DFT results

Formula, Symmetry, Case, observed, Functional, Cell volume per atom [Å^3/atom]
BDyO₃, C2/c, -, -, DFT (r2SCAN), 10.8
MnP₅Si₄, P1, -, -, DFT (r2SCAN), 16.2
Au₂O₃Si, Cmcm, -, -, hybrid DFT (HSE06), 19.8
CsFe₄Te₄, Pmmm, -, -, DFT (r2SCAN), 31.9
BC₁₁Li₂, Pmm2, -, -, DFT (r2SCAN), 8.8
Ge₄Si₃Ti₉, I4̄2m, -, -, DFT-PBEsol, 15.0
N₃NiSc₄, P6₃/mmc, -, -, DFT (r2SCAN), 12.7
SrIn2As2, P63/mmc, -, -, r²SCAN+rVV10, 28.1
AlLi₄Zn₃, P4̄m2, -, -, DFT (r2SCAN), 14.5
BO₄W, I4₁/amd, -, -, r²SCAN+U, 8.9
InIrS₃, I4₁/amd, -, -, DFT-PBEsol, 20.7
HfMg₂N₆Zr₃, C2, -, -, DFT (r2SCAN), 11.5
Fe₃Mn₂Ni₃, Pmm2, -, -, DFT (r2SCAN), 12.0
Mg3Si2O5(OH)4, P31m, -, volume = 9.95 Å³/atom (diffraction), r²SCAN+rVV10, 9.8
Cd₂K₂Te₃, P4₁2₁2, -, -, r²SCAN+rVV10, 35.2
Ga₂O₁₀Pd₇, Imm2, without spin polarization, -, DFT (r2SCAN), 12.0
antifluorite Li2Te, Fm-3m, -, volume = 22.93 Å³/atom (diffraction), hybrid DFT (HSE06), 22.7
Mg₂O₄Sn, Pbam, -, -, DFT (r2SCAN), 11.1
zinc-blende FLi, F4̄3m, -, FLi (Fm-3m): volume = 8.17 Å³/atom (diffraction), r²SCAN+rVV10, 9.8
CoHfNiSi₂Ta, R3m, -, -, DFT (r2SCAN), 15.2
Be₅PoTe₄, I4̄m2, -, -, r²SCAN+rVV10, 22.9
ErHg₂, P6/mmm, -, volume = 22.80 Å³/atom (diffraction), DFT (r2SCAN), 23.1
CeMgNSb, P4/nmm, -, -, DFT (r2SCAN), 21.5
Cs₂MgTe₂, Cmc2₁, -, -, r²SCAN+rVV10, 43.8
Na2Ga3N3H2, R3m, -, -, hybrid DFT (HSE06), 11.9
CaY2O4, Fd-3m, -, -, DFT (r2SCAN), 15.8
B₂PS, P3̄m1, -, -, DFT (r2SCAN), 13.2
I₃Li₂, C2/m, -, -, r²SCAN+D4, 30.4
Ca₂Co₃N₃Sr, P4₂/mmc, -, -, DFT (r2SCAN), 15.5
MnN₂Ti, P2/c, -, -, DFT (r2SCAN), 10.0
Al₃GaN₄, R3m, -, -, DFT (r2SCAN), 10.7
MnO₂Sr, R3̄m, -, -, r²SCAN+U, 13.8